Gd4Ni2PtC5 (gadolinium nickel platinum carbide) [C2/m] by PBE+U -> total magnetic moment per atom 2.41 Bohr magnetons per atom
Ti2NbVO8 (titanium niobium vanadium oxide) [Cm], +2% biaxial strain parallel to (001) by PET-OMat-S+D3(BJ) (machine-learned potential) -> ΔE vs. the undeformed cell 10.03 meV atom⁻¹, average in-plane normal stress (+ tensile, − compressive) 6.165 GPa
willemite-II Si3N4 [I-43d], (111) plane strained biaxially by +1%, remaining dimensions unchanged by DFT-PBE -> calculated smallest direct gap 4.051 eV; vs lab value: unstrained Si3N4 (cubic spinel, Fd-3m): band gap 4.8 eV (powder, soft X-ray absorption and emission spectroscopy)
ScAlO3 (scandium aluminum oxide) [R3] by DFT-PBEsol -> lattice constant a 5.053 Å, cell parameter along the c axis 27.13 Å, crystal density 3.984 g/cm³, average nearest-neighbour interatomic distance 1.933 Å, shortest Al nearest-neighbor distance 1.878 Å; vs lab value: ScAlO3 (perovskite, Pnma): density 4.28 g/cm³
Rb3NbS4 (rubidium niobium sulfide) [I-42m] by DFT-PBEsol -> calculated smallest direct gap 2.404 eV
anatase-type SnO2 [I4_1/amd], -3% [110] uniaxial strain, lateral dimensions fixed by DFT-PBEsol -> average nearest-neighbour interatomic distance 2.036 Å, min. Sn–1NN distance 2.036 Å, longest center-to-vertex distance in the Sn coordination polyhedron 2.082 Å
WAg intermetallic [Pm-3m] by EAM (force field) -> E − E(Cmmm) 384.2 meV atom⁻¹
tetragonal perovskite BaTiO3 by MACE-MPA-0 (machine-learned potential) -> average volume per atom 13.4 Å³/atom; vs lab value: volume 12.81 Å³/atom (298 K, diffraction)
V9Zr intermetallic [P-6m2] by PET-MAD-S 1.6 (machine-learned potential) -> lowest optical phonon frequency at Γ (imaginary shown as negative) -124.1 1/cm
ZnWF6 (zinc tungsten fluoride) [R-3] by DFT-PBEsol -> DOS near EF (about ±0.2 eV) 1.601 states/eV per atom
W2Mo2S3Se5 [P3m1] by PBE+D3(BJ) -> average volume per atom 18.8 Å³/atom
ordered Si0.5Ge0.5 [Cm] by GW (G0W0 from PBE) (remark: doubtful: the step to a band edge, which was taken from another method's bands, may not hold here) -> calculated smallest direct gap 0.870 eV
Ba2SrTi3O9 (barium strontium titanium oxide) [Cmmm] by DFT-PBEsol -> calculated smallest direct gap 1.923 eV
B2 PtAl [Pm-3m], -0.75% biaxial strain parallel to (001) by DFT (LDA) -> average volume per atom 14.0 Å³/atom
wurtzite MgO [P63mc], +2.25% shear strain between [1-100] and [11-20] by DFT-PBEsol -> lowest optical phonon frequency at Γ (imaginary shown as negative) 188.7 1/cm, mean clamped-ion dielectric constant 3.012; vs lab value: unstrained MgO (phase not stated): electronic permittivity 2.95 (optical frequencies)
LuYAl2O6 (lutetium yttrium aluminum oxide) [P4/mmm], 16 GPa by DFT (r2SCAN) -> average volume per atom 9.2 Å³/atom